Computed values

MgBe2As2 (P-3m1) | DFT-LDA | volume: 15.3 Å^3/atom
GaBN<sub>2</sub> (No. 25), at a pressure of 1.5 GPa | r2SCAN meta-GGA | calculated VBM–CBM gap: 2.75 eV
PbSi<sub>2</sub>C<sub>3</sub> (No. 186), under biaxial strain of +1.5% in the (11-20) plane | DFT (PBEsol) | perpendicular strain ε<sub>⊥</sub> along the (11-20) normal: -0.600 %
Cu<sub>2</sub>SnS<sub>3</sub> (No. 8), ordered, space group Cm | RPBE (remark: doubtful: it includes the strain energy of another functional's geometry) | total energy with respect to the Cc-ordered phase: 53.40 meV/atom
B4 MgSe | PBE+D3(BJ) | modulus of rigidity (Hill average): 14.03 GPa | Young's modulus E in the Hill approximation: 38.45 GPa | C11: 69.60 GPa | C12: 43.68 GPa | C13: 37.32 GPa
Ge<sub>2</sub>SbGaTe<sub>5</sub> (No. 156), under biaxial strain of -1.5% in the (0001) plane | DFT-LDA | volume: 26.6 Å^3/atom
Ti<sub>3</sub>VO<sub>8</sub> (No. 8), under biaxial strain of +1% in the (001) plane | PET-OMat-S (machine-learned potential) | volume: 12.3 Å^3/atom
Ba<sub>3</sub>RuTi<sub>2</sub>O<sub>9</sub> (No. 123) | revPBE (remark: doubtful) | net magnetic moment μ: 0.05 μB per atom
AlB<sub>2</sub>As<sub>3</sub> (No. 63) | HSE06@PBE | calculated VBM–CBM gap: 0.75 eV
W3MoO12 (Pmm2), +3% uniaxial strain along [001] | DFT (PBEsol) | lattice parameter a: 5.295 Å | b: 10.60 Å | cell parameter along the c axis: 4.055 Å | density: 6.128 g cm⁻³ | nearest-neighbor distance averaged over all atoms: 1.820 Å | minimum first-shell distance around Mo: 1.712 Å
Sr<sub>2</sub>TiSnO<sub>6</sub> (No. 123) | DFT (PBE) | enthalpy of formation: -2.67 eV per atom
Na2S (P63/mmc) | PBEsol+D3(BJ) | volume: 18.4 Å^3/atom [measured: Na2S (Fm-3m): volume = 23.39 Å³/atom (diffraction)]